DFT results

Crystal	Symmetry	Functional	Remark	Result	experimental value
CaPt5Sb	R-3	r²SCAN	-	field gradient Vzz (Sb) -22.4 ×10²¹ V/m²; field gradient's asymmetry (Sb) 0.00; quadrupole coupling size (Sb) 294 MHz; highest NQR line (Sb) 88.1 MHz	-
ZnMnTe2	P-4m2	r²SCAN	-	Neel temperature 148 K; mean field temperature 245 K; Curie Weiss temperature -285 K; magnon bandwidth 26 meV; fastest magnon speed 13 km/s; slowest magnon speed 5.7 km/s	-
C16 NiZr2	-	r²SCAN	metallic, and in good metals electrons carry most of the heat	electronic thermal conductivity by Wiedemann Franz at 300 K 8.3 W/(m K); bulk over shear modulus 6.92; longitudinal sound speed 4.49 km/s; transverse sound speed 1.56 km/s; mean sound speed 1.78 km/s; Debye temperature 201 K; minimum lattice thermal conductivity 0.61 W/(m K)	longitudinal speed of sound 4.3 km/s (tetragonal CuAl2-type, 300 K, ultrasonic sound velocity), transverse speed of sound 1.801 km/s (tetragonal CuAl2-type, 300 K, ultrasonic sound velocity), mean speed of sound 2.037 km/s (polycrystal, 295 K, Debye average of measured longitudinal and transverse speeds), Debye temperature 221 K (calorimetric, ac calorimetry)
monoclinic CsTeSe3	P2_1/c	r2SCAN+rVV10	-	mean Bader charge (Cs) 0.80 e; mean Bader charge (Te) 0.36 e; mean Bader charge (Se) -0.39 e	-
tetragonal PdRu4Sc5	P4/mmm	r²SCAN	-	electrons per atom (filled shells, Sc 3d) 1.8; band centre from the Fermi level (filled shells, Sc 3d) -1.89 eV; electrons per atom (filled shells, Ru 4d) 7.6; band centre from the Fermi level (filled shells, Ru 4d) -1.71 eV; electrons per atom (filled shells, Pd 4d) 9.3; band centre from the Fermi level (filled shells, Pd 4d) -3.53 eV	-
hexagonal V4RuS8	P6_3/mmc	r²SCAN	-	states at the Fermi level 0.24 per eV per atom	-
rhombohedral Ni3CuCs2F12	R-3m	r2SCAN+U	-	states at the Fermi level 0.027 per eV per atom	-
orthorhombic InAu2PtSr	Imm2	r²SCAN	-	states at Fermi level with spin-orbit coupling 0.41 per eV per atom	-
monoclinic ZnAu3Ti	C2/m	r²SCAN	-	plasma frequency 3.60 eV; rms Fermi velocity 4.56 ×10⁵ m/s; resistivity times mean free path 19.1 ×10⁻¹⁶ Ω m²; lowest plasma frequency 2.89 eV; highest plasma frequency 3.93 eV; resistivity times mean free path along best axis 16.6 ×10⁻¹⁶ Ω m²	-
monoclinic TaZr2Sc3N6	C2/m	r²SCAN	-	states at the Fermi level 0.27 per eV per atom	-
tetragonal ordered BaMg0.5Zn1.5Si2	P-4m2	r²SCAN	-	mean interband ε2 from 800 to 2500 nm 14	-
monoclinic CdS2O7	P2_1/c	r²SCAN	-	electron mass (at 4° from the normal to the ab plane) 0.64 m_e; electron mass (across that direction) 0.69 m_e	-
monoclinic MoRb3F7	Cm	r2SCAN+U	-	electron density of states mass 11 m_e; effective density of conduction states at 300 K 9.3e+20 per cm³; distance to the next conduction band of its spin 0.04 eV; distance to the conduction bottom of the other spin 0.38 eV; hole density of states mass 27 m_e; effective density of valence states at 300 K 3.4e+21 per cm³	-
orthorhombic ordered Sn0.5Ge0.5P	Ima2	r²SCAN	-	mean Bader charge (Sn) 0.93 e; mean Bader charge (Ge) 0.59 e; mean Bader charge (P) -0.76 e	-
Ba2Au4BiSb3	P-4m2	r2SCAN+rVV10	-	states at the Fermi level 0.40 per eV per atom	-
hexagonal Ru2Ba5O9Br2	P6_3/mmc	r²SCAN	-	net magnetic moment 0.00 μB/atom	-
triclinic C15H13NO4	P-1	r2SCAN+rVV10	-	electron density of states mass 8.4 m_e; effective density of conduction states at 300 K 6.1e+20 per cm³; distance to the next conduction band 0.00 eV; hole mass 8.0 m_e; hole density of states mass 6.0 m_e; effective density of valence states at 300 K 3.6e+20 per cm³	-
Ba2MnTaS6	Fm-3m	r²SCAN	-	field gradient Vzz (Ba) 0.02 ×10²¹ V/m²; field gradient Vzz (S) 6.41 ×10²¹ V/m²; field gradient's asymmetry (S) 0.00; quadrupole coupling size (S) 10.8 MHz; highest NQR line (S) 5.38 MHz	-
orthorhombic CdSr2RbF8	Pmmm	r²SCAN	-	electron density of states mass 17 m_e; effective density of conduction states at 300 K 1.7e+21 per cm³; distance to the next conduction band of its spin 4.92 eV; hole mass 3.2 m_e; hole density of states mass 6.2 m_e; effective density of valence states at 300 K 3.9e+20 per cm³	-
monoclinic CaNTe	P2_1/c	r2SCAN+rVV10	-	elastic constant (C11) 32.3 GPa; elastic constant (C12) 6.3 GPa; elastic constant (C13) 9.6 GPa; elastic constant (C22) 63.6 GPa; elastic constant (C23) 26.7 GPa; elastic constant (C33) 61.8 GPa	-
half-Heusler IrMnSb	F-43m	r²SCAN	-	net magnetic moment 1.15 μB/atom	saturation moment per atom 1.27 μB (C1_b half-Heusler)
cubic TiCu3Se4	P-43m	r²SCAN	-	formation energy -0.64 eV/atom	-
orthorhombic AlIrLa	Pnma	r²SCAN	-	width of hyperbolic range 0.00 eV; mean interband ε2 from 800 to 2500 nm 37	-
orthorhombic Pd5Ba2Ge3	Ibam	r²SCAN	-	nearest neighbours (Pd–Ge) 2.49 Å; nearest neighbours (Ba–Pd) 3.30 Å	-